First-principles data

Formula	Space group	Case	experimental value	Method	Volume [Å^3/atom]
ZnCdHg₂S₄	No. 121	-	-	HSEsol	23
Ti₃MgN₄	No. 139	-	-	r²SCAN+rVV10	9
Co47NiGa16	Fmm2	-	-	r2SCAN meta-GGA	11
ZnMg₂Te₃	No. 9	-	-	r2SCAN meta-GGA	32
Mn₇GeN₂	No. 123	-	-	r2SCAN meta-GGA	13
La2Pt4B	C2/m	-	-	r2SCAN meta-GGA	19
Ti₂Ge₃	No. 64	-	-	r2SCAN meta-GGA	17
Sr₅Ge₂N₆	No. 15	-	-	r²SCAN+rVV10	17
Cr₅V₄	No. 139	-	-	r2SCAN meta-GGA	13
Sr₄PI₅	No. 12	-	-	r²SCAN+rVV10	40
Rh₅Sr₂B₄	No. 69	-	volume = 14.64 Å³/atom (diffraction)	r2SCAN meta-GGA	14
Ir₃Cr	No. 221	-	-	r2SCAN meta-GGA	14
Ti₅Te	No. 12	spin polarization neglected	-	r2SCAN meta-GGA	18
HgMg₂Se₃	No. 9	-	-	HSE06 hybrid DFT	27
ReNbSi	No. 46	-	-	r2SCAN meta-GGA	15
Mo₃Ni₂Se₄	No. 2	-	-	r2SCAN meta-GGA	19
GdLiS₂	No. 166	-	-	r2SCAN meta-GGA	21
La8V7WO32	P1	-	-	HSE06 hybrid DFT	14
BaPb3O4	P-3m1	-	-	r²SCAN+rVV10	24
VSr₂₃Ba₈O₃₂	No. 123	-	-	r2SCAN meta-GGA	18
ZnBa₂N₂	No. 139	-	volume = 22.51 Å³/atom (diffraction)	r2SCAN meta-GGA	23
paraguanajuatite (Bi₂Se₃)	-	-	volume = 28.38 Å³/atom (diffraction)	r²SCAN+D4	29
Ca₃Te₂Se	No. 164	-	-	r²SCAN+rVV10	30
La5InSe4	I4/m	-	-	GGA-PBEsol	29
Cu₈H	No. 225	spin polarization neglected	-	r2SCAN meta-GGA	10
CaGe₂O₅	No. 64	-	CaGe2O5 (P1): volume = 11.28 Å³/atom (diffraction)	r²SCAN+rVV10	11
V₇AgCa₁₂O₃₂	No. 1	-	-	r2SCAN meta-GGA	13
Hg₃BO₇P	No. 33	-	-	r2SCAN meta-GGA	14
Pd₈Fe	No. 139	-	-	r2SCAN meta-GGA	15
Hg₂GaB₃C₁₆N₁₆	No. 156	-	-	HSE06+D3	18
Rh₂YGe₂	No. 139	-	volume = 17.18 Å³/atom (diffraction)	GGA-PBEsol	17
Ba19Ga9N9	C2/m	-	-	r²SCAN+rVV10	28